Computed values

EAM (force field) predicts that Ta₂W₃ [Fmmm] (biaxial ε_∥ = +1.2%, (010) plane) has a volume per atom of 17 A^3/atom.
PET-OMat-S (machine-learned potential) predicts that Bi₂CaMg₂ [P3̄m1] (uniaxially strained by -0.5% along [11̄00]) has a volume per atom of 31 A^3/atom. Experiment gives unstrained Bi2CaMg2 (P-3m1) a volume of 29.76 Å³/atom (diffraction).
EAM (force field) gives hcp Al [P6₃/mmc] a volume per atom of 17 A^3/atom. Experiment gives Al (Fm-3m) a volume of 16.60 Å³/atom (diffraction).
LDA gives ordered MoS₀.₅Se₁.₅ [P3m1] (biaxial ε_∥ = +1%, (0001) plane) a volume per atom of 19 A^3/atom.
r²SCAN gives CuNaSe [P4/nmm] (uniaxially strained by +2% along [110]) a volume per atom of 19 A^3/atom. Measurements on unstrained CuNaSe (P4/nmm) find a volume of 19.11 Å³/atom (diffraction).
PBE gives Al₂Cu [C2/m] (biaxial ε_∥ = +0.5%, (001) plane) a volume per atom of 15 A^3/atom. When unstrained Al2Cu (I4/mcm) is measured, the volume is 14.96 Å³/atom (diffraction).
PBE predicts that O₆Si₂Sn [C2] (under an applied pressure of 1.5 GPa) has a volume per atom of 14 A^3/atom.
rev-vdW-DF2 predicts that H2Se [P42nm] has a volume per atom of 17 A^3/atom.
PBE predicts that InGa2AlO6 [R3] (R3 order with 23% unlike pairs) has a volume per atom of 10 A^3/atom.
PBE gives TaZr [Cmmm] a volume per atom of 20 A^3/atom.
LDA predicts that Mo2S2SeTe [P3m1] has a volume per atom of 19 A^3/atom.
PBE gives Au₄Br₂ClN₃ [C2] (uniaxially strained by -3% along [100]) a volume per atom of 21 A^3/atom.
PBEsol gives As₂CuIn₃Se₂ [P4̄m2] a volume per atom of 26 A^3/atom.
optB88-vdW gives MoSTaTe₃ [P3m1] (uniaxially strained by -1.2% along [11̄00]) a volume per atom of 25 A^3/atom.
rVV10 predicts that OSn [Pmn2₁] (under an applied pressure of 1 GPa) has a volume per atom of 19 A^3/atom. As measured, OSn (P4/nmm) at ambient pressure has a volume of 18.13 Å³/atom (296 K, diffraction).
LDA gives CdO₂Sn [P4/nmm] a volume per atom of 15 A^3/atom.
PBEsol predicts that MoN₂Ti [Pmm2] (biaxial ε_∥ = -1%, (100) plane) has a volume per atom of 9 A^3/atom.
PBEsol predicts that orthorhombic F₂Pb has a volume per atom of 16 A^3/atom. Measurements on F2Pb (Pnma) find a volume of 15.91 Å³/atom (diffraction).
LDA gives IrCuAl6 [P-6m2] a volume per atom of 15 A^3/atom.
PBE gives AuCr₆Ge₄ [R3̄m] a volume per atom of 14 A^3/atom.
r²SCAN gives ordered Hg₀.₅Zn₀.₅Al₃ [P4/mmm] (biaxial ε_∥ = -2.4%, (110) plane) a volume per atom of 16 A^3/atom.
PET-OMat-S (machine-learned potential) gives ordered PbGe₀.₅Si₂.₅ [Cmm2] (uniaxially strained by -0.8% along [001]) a volume per atom of 25 A^3/atom.
MACE-MPA-0 (machine-learned potential) gives Bi₃InN₄ [Pmmm] a volume per atom of 16 A^3/atom.
PBEsol predicts that AlGaNP [P3m1] has a volume per atom of 16 A^3/atom.
PBE predicts that CrMo₄N₆V [P3m1] has a volume per atom of 10 A^3/atom.
LDA gives S₂W [P6₃/mmc] a volume per atom of 17 A^3/atom. Experimentally, it has a volume of 17.68 Å³/atom (diffraction).
LDA gives MoO₁₂Re₃ [Cmmm] a volume per atom of 13 A^3/atom.
PET-OMAD-S (machine-learned potential) predicts that rutile IrO₂ has a volume per atom of 11 A^3/atom. Experimentally, IrO2 (P42/mnm) has a volume of 10.68 Å³/atom (diffraction).
SevenNet-l3i5 (machine-learned potential) predicts that Nb4MoN5 [R-3m] (at 20 GPa) has a volume per atom of 10 A^3/atom.
EAM (force field) predicts that Fe₂Ni₃Pt₃ [Cmmm] (uniaxially strained by -3% along [010]) has a volume per atom of 12 A^3/atom.
PBEsol predicts that ordered Cd₀.₇₅Hg₀.₂₅Te [Pm] has a volume per atom of 34 A^3/atom.
PET-OMat-S (machine-learned potential) gives HfNbSiGe [Pmmm] a volume per atom of 17 A^3/atom.